Simulation summary

We ran LDA on a (010)-oriented Ba$_2$BiNbO$_6$ surface (C2/m, no. 12) (slab thickness = 6.0 Å) and found that its theoretical minimum direct energy gap is 3.190 eV. When Ba2BiNbO6 (double perovskite, R-3) is measured, the smallest direct gap is 3.24 eV (film, UV-vis transmission and reflection).
We ran HSE06 on the (100) surface of Sc2Ga3AlN6 (C2/m) (4.5 Å film) and found that its average nearest-neighbor distance is 1.987 Å, its film thickness measured between the outermost atomic centers is 3.079 Å and its shortest interatomic distance is 1.936 Å.
When CoMnSi$_2$ (C2/m, no. 12) is calculated with MACE-MPA-0 (machine-learned potential), the shear modulus (VRH average) is 93.81 GPa, the isotropic Young's modulus in the Voigt–Reuss–Hill (VRH) scheme is 250.9 GPa, the elastic tensor component C$_{11}$ is 390.8 GPa, the elastic tensor component C$_{12}$ is 160.2 GPa, the elastic tensor component C$_{13}$ is 219.1 GPa and the elastic tensor component C$_{33}$ is 331.1 GPa.
When a (010)-oriented Te surface (P2$_1$2$_1$2$_1$, no. 19) (slab thickness = 8.5 Å) is calculated with r2SCAN, the surface energy γ is 0.1 J/m^2.
When Ce incorporated on the Ti sublattice (6-fold site) in ε-OTi (dopant: Ce, 11.1%) is calculated with optB88-vdW (remark: doubtful: the average over energy may be far from the value at the Fermi level itself, and can even change the other way), the density of states within about 0.4 eV of the Fermi energy is 0.305 states/eV per atom.
When a freestanding sheet of MnS$_4$Sn (P2/m, no. 10) (1L) is calculated with HSE06, the magnetization M is 0.5 μ_B/atom.
When NbVS4 (C2/m) is calculated with rVV10, the formation energy per atom is -1.1 eV per atom.
When B substituting for O (site 2 of 3) in WAlO4 (C2/m) (1 in 24) is calculated with r2SCAN, the net μ$_{spin}$ per cell is 1 μ_B and the maximum local spin moment is 0.294 μ_B.
We ran PET-OMat-S (machine-learned potential) on a neutral Ir vacancy (site 3 of 3) in MnIr7 (I4/mmm) (32-atom cell, Ir-rich) and found that its formation enthalpy is 2.0 eV.
We ran rev-vdW-DF2 on MoPt$_2$Se$_8$V (P2, no. 3) and found that its density of states within about 0.4 eV of the Fermi energy is 0.416 states/eV per atom, its spin polarization near the Fermi level is -8.19 % and its maximum local spin moment is 0.613 μ_B.
When a (100)-oriented CoNi$_2$Zn surface (I4/mmm, no. 139) (slab thickness = 7.1 Å) is calculated with r²SCAN+rVV10, the magnetization M is 0.7 μ_B/atom.
We ran HSE06 on ordered AuInTe$_{0.25}$Se$_{1.75}$ (Pm, no. 6) and found that its theoretical band gap E$_g$ is 2.2 eV.
When the neutral Te vacancy (site 3 of 3) in ordered CdS$_{0.625}$Te$_{0.375}$ (Cm, no. 8) (32-atom cell, μ$_i$ = μ$_i$(pure element)) is calculated with r²SCAN+D4+SOC (remark: doubtful: it includes the strain energy of another functional's geometry), the formation enthalpy is 2.4 eV.
When Ag substituting for Pd in TaPdCu4 (F-43m) (1 in 4) is calculated with r2SCAN, the density of states within about 0.4 eV of the Fermi energy is 0.430 states/eV per atom.
We ran HSEsol on HfMo$_8$Nb$_2$ (C2/m, no. 12) and found that its theoretical band gap E$_g$ is 0.0 eV.
We ran HSEsol on a (110)-oriented AsBiCa$_2$ surface (P4/mmm, no. 123) (slab thickness = 12.5 Å) and found that its vacuum work function is 3.7 eV.
We ran r2SCAN on a slab model of the (010) surface of Cd$_2$HgTe$_3$ (approx. thickness: 14 Å, orientation: {110} (parent cubic basis), substitution: Se for outermost Te) and found that its electron affinity (EA) is 4.4 eV.
We ran SevenNet-0+D3(BJ) (machine-learned potential) on Bi incorporated on the Si sublattice in S$_2$Si (P2$_1$/c, no. 14) (1 out of 12) and found that its energy of substitution is 2.0 eV.
When a (010)-oriented HfO$_8$SiTi$_2$ surface (Imm2, no. 44) (slab thickness = 9.7 Å) is calculated with HSE06, the E$_{vac}$ − E$_{VBM}$ is 7.9 eV.
We ran BEEF-vdW on MnSn$_2$ (I4/mcm, no. 140) and found that its density of states within about 0.4 eV of the Fermi energy is 0.760 states/eV per atom, its spin polarization near the Fermi level is -25.77 % and its maximum local spin moment is 2.915 μ_B. Experimentally, MnSn2 (I4/mcm) has an ordered moment of 2.36 μB (CuAl2 (C16) type, for Mn, 77 K, neutron diffraction).
We ran HSE06 on P$_2$TiW (P-3m1, no. 164) (remark: doubtful: it includes the strain energy of another functional's geometry) and found that its formation energy per atom is -0.8 eV per atom.
When Ge incorporated on the Ga sublattice in ordered Sc$_{0.25}$Ga$_{0.25}$Al$_{0.5}$N (Cmmm, no. 65) (1 out of 4) is calculated with RS-DDH (remark: doubtful), the net μ$_{spin}$ per cell is 0.250 μ_B and the maximum local spin moment is 0.092 μ_B.
When Ga7Al7O12F2 (P-1) (middle pair) is calculated with r2SCAN, the minimum F–F separation is 3.802 Å.
When a substitutional Cu impurity in hcp Al (P6$_3$/mmc, no. 194) (1 out of 36) is calculated with r2SCAN, the a-axis length is 2.800 Å, the lattice parameter c is 4.658 Å, the ⟨d⟩ from the doped site to its 12 NNs is 2.784 Å and the change in average atomic volume is -1.028 %.
We ran TM on a neutral B interstitial in ScHfN2 (P63/mmc) (32-atom cell, from the pure elements) (remark: doubtful: it includes the strain energy of another functional's geometry) and found that its formation enthalpy is 4.0 eV.
When a (11-20)-oriented Cu$_3$Sr surface (R-3m, no. 166) (slab thickness = 4.2 Å) is calculated with PBEsol, the vacuum work function is 3.7 eV.
When Au$_8$BaCu$_4$ (C2/m, no. 12) is calculated with HSE06, the density of states within about 0.4 eV of the Fermi energy is 0.200 states/eV per atom.
We ran PET-OMat-S (machine-learned potential) on AsC$_4$P$_3$Ti$_2$V$_6$ (Cm, no. 8) and found that its v$_t$ (polycrystal) is 4.719 km s⁻¹ and its Θ$_D$ (elastic) is 686.7 K.
We ran r²SCAN+rVV10+SOC on the (100) surface plane of hashemite (BaCrO$_4$) (slab thickness = 9.0 Å) and found that its electron affinity (EA) is 3.0 eV.
We ran HISS on the neutral Co vacancy in B$_2$CaCo$_3$ (P6/mmm, no. 191) (simulation box of 36 atoms) and found that its density of states within about 0.4 eV of the Fermi energy is 0.142 states/eV per atom.
We ran HSE06 on a neutral Ti-on-Ru antisite (site 2 of 2) in TiRu3O8 (P2/m) (48-atom cell, from the pure elements) (remark: doubtful: it includes the strain energy of another functional's geometry) and found that its formation enthalpy is -5.5 eV.
We ran HISS on ordered Mg$_{0.2}$Hg$_{0.4}$Zn$_{0.4}$Te (R3m, no. 160) and found that its theoretical minimum direct energy gap is 1.350 eV and its m$_h$* (harmonic average over directions) is 0.213 m0.